Crystal; Space group; Case; experiment; Theory; Remark; top zone-centre optical mode [cm-1]
orthorhombic B4 Co1 Fe7; Amm2, orthorhombic; -; -; PET-OMat-S (machine-learned potential); without LO-TO splitting; 543
rhombohedral Ba1 Ga2 Hf1 O6; R-3, rhombohedral; -; -; MACE-MPA-0+D3(BJ) (machine-learned potential); without LO-TO splitting; 612
rhombohedral C1 O2; R-3c, rhombohedral; P = 4 GPa; C1 O2 (alpha-C1 O2 (cubic), Pa-3): highest zone-centre phonon = 2344 cm⁻¹ (film, 65 K, infrared transmission spectroscopy); PET-OMAD-S+D3(BJ) (machine-learned potential); without LO-TO splitting; 2404
monoclinic C₂₈H₁₆S₂; P2₁/c, monoclinic; P = 3 GPa; -; PET-OMAD-S+D3(BJ) (machine-learned potential); without LO-TO splitting; 3174
rhombohedral Se3 Sn1 Zn1; R-3, rhombohedral; -; -; MACE-MPA-0 (machine-learned potential); without LO-TO splitting; 213
tetragonal Cs2 F5 Na1 Nb1 O1; I4mm, tetragonal; -; -; SevenNet-0 (machine-learned potential); without LO-TO splitting; 885
trigonal Al1 Li1 O6 Pb2; P-31m, trigonal; -; -; MACE-MPA-0 (machine-learned potential); without LO-TO splitting; 660
tetragonal Ag1 Ni1 Si2 Zr1; I-4m2, tetragonal; -; -; DFT (PBEsol); without LO-TO splitting; 527
trigonal Ge1 Se6 Sn2; P-3m1, trigonal; -; -; rev-vdW-DF2; without LO-TO splitting; 257
rhombohedral Br2 Hf1 Se1; R3m, rhombohedral; -; -; DFT (PBEsol); "doubtful: it relaxed to a cell whose proportions differ from the given one's by over 8%; without LO-TO splitting"; 299
cubic Br6 Cs2 Fe1 Na1; Fm-3m, cubic; -; -; DFT (PBEsol); "not the ground state; without LO-TO splitting"; 178
tetragonal Co4 Fe4 Ni1 Re1; P4mm, tetragonal; -; -; SevenNet-l3i5 (machine-learned potential); "doubtful: it relaxed to a cell whose proportions differ from the given one's by over 8%; without LO-TO splitting"; 342
monoclinic Cs1 I5 Mg2; C2, monoclinic; -; -; GAM; without LO-TO splitting; 275
Sn4Si3; R3m; -; -; PET-OMat-S (machine-learned potential); without LO-TO splitting; 434
cubic Co4 Ge3 Nb4 Si1; P-43m, cubic; -; -; PET-OMat-S (machine-learned potential); without LO-TO splitting; 334
tetragonal Co2 Nb1 V3; P4/mmm, tetragonal; -; -; DFT (PBEsol); without LO-TO splitting; 280
tetragonal Ir1 Ni3 Y4; I4/mmm, tetragonal; -; -; DFT (PBEsol); without LO-TO splitting; 208
TiW2Ge2; P4/mbm; -; -; PET-MAD-S 1.6 (machine-learned potential); without LO-TO splitting; 298
Pt2Cu7; Immm; -; -; EAM (force field); without LO-TO splitting; 262
hexagonal Al3 Fe2 Ni1 U3; P-62m, hexagonal; -; -; DFT (PBEsol); "doubtful; without LO-TO splitting"; 408
monoclinic Ag2 Cd1 Ge1 O3 Se1; Cm, monoclinic; -; -; DFT (PBEsol); without LO-TO splitting; 696
cubic Al1 Cu1 Fe1 Ti1; F-43m, cubic; -; -; hybrid DFT (HSE06); without LO-TO splitting; 319
hexagonal C2 In1 Zr3; P6₃/mmc, hexagonal; -; -; PET-OMat-S (machine-learned potential); without LO-TO splitting; 577
InAl3N2As2; R3m; -; -; MACE-MPA-0 (machine-learned potential); without LO-TO splitting; 650
rhombohedral Cd2 S3 Se2 Zn3; R3m, rhombohedral; -; -; Stillinger-Weber (force field); without LO-TO splitting; 431
RbMgBiCl6; P312; -; -; PBEsol+D3(BJ); "doubtful: it relaxed to a cell whose proportions differ from the given one's by over 8%; without LO-TO splitting"; 311
tetragonal Li3 Sc4 Zn1; P4/mmm, tetragonal; -; -; DFT (PBEsol); without LO-TO splitting; 371
RbCuGe2; P42/mmc; -; -; BEEF-vdW; without LO-TO splitting; 407
orthorhombic Al1 Ga4 In1 N6; Cmmm, orthorhombic; +1.6% strain along the [001] axis, no transverse cell relaxation; -; DFT (r2SCAN); without LO-TO splitting; 690
monoclinic Ag3 Cu2 Ir2; C2/m, monoclinic; -; -; MACE-MPA-0 (machine-learned potential); without LO-TO splitting; 176
tetragonal Ag2 Au1 Mg3; P4/mmm, tetragonal; -; -; EAM (force field); without LO-TO splitting; 280
cubic Co2 Fe1 Zn1; Fm-3m, cubic; -; -; hybrid DFT (HSE06); without LO-TO splitting; 250